formula & symmetry & case & theory & remark & result & observed \\
\hline
Y3Ni6Sn5 & Immm & - & r2SCAN & - & volume 18 Å³/atom & - \\
NaHf2N3 & Cmcm & - & HSE06 & - & calculated direct band gap 1.62 eV; calculated Eg (with SOC) 1.60 eV & - \\
Sr2Pd4Zn5 & Fmmm & (133) surface & r2SCAN & - & surface formation energy 0.9 J/m^2 & - \\
Tl4SnI6 & P4/mnc & neutral iodine-site vacancy & r²SCAN+rVV10 & unsure & vacancy-induced change in total magnetic moment 0.00 Bohr magnetons & - \\
Dy2RuGe2 & C2/m & - & r2SCAN & - & lowest energy change on exchanging the positions of two dissimilar atoms 2.14 eV & - \\
Sr3N2 & Ia-3 & neutral nitrogen-site vacancy, N-rich regime & r2SCAN & - & formation energy 1.3 eV & - \\
CeCo2Ge2 & I4/mmm & spin-paired calculation & r2SCAN & - & volume 16 Å³/atom & - \\
WAl6Ge & Pm-3 & - & r2SCAN & - & heat of formation -0.1 eV/atom & - \\
L12 TaAl3 & - & - & r2SCAN & - & volume 16 Å³/atom & TaAl3 (I4/mmm): volume 15.75 Å³/atom (293 K, diffraction) \\
MnCoAl5 & P4/mmm & (102) face & r2SCAN & - & vacuum work function 4.3 eV & - \\
SiPN3 & P21 & - & QSGW with the vertex & - & bandgap Eg (QSGW + vertex) 7.17 eV; minimum direct band gap from QSGW with vertex corrections 7.28 eV & - \\
SrB4O7 & Pmn21 & - & r2SCAN & - & depth of the in-gap state of the self-trapped hole 2.50 eV; energy gain upon hole self-trapping 1.02 eV & - \\
Cs8PbMg3(SeO4)8·24H2O & P-1 & - & r2SCAN & - & calculated energy gap 4.5 eV & - \\
Na2MgBr2Cl2 & Cmmm & - & HSE06 & - & calculated direct band gap 5.97 eV & - \\
MgZn4O5 & P3m1 & - & r2SCAN & - & mass per unit volume 5.13 g cm⁻³; signed distance to the hull of all other phases (positive above) 22 meV/atom; atomisation energy per atom 4.04 eV/atom & - \\
Al2Si2O7 & C2/c & - & r²SCAN+rVV10 & - & magnetic moment 0.0 Bohr magnetons per atom & - \\